TbB2C2 (P4/mbm): calculated and measured properties

Volume
- calculated, DFT-PBE: 10.33 Å³/atom
- calculated, DFT (r2SCAN): 10.26 Å³/atom
- expt.: 10.29 Å³/atom (diffraction)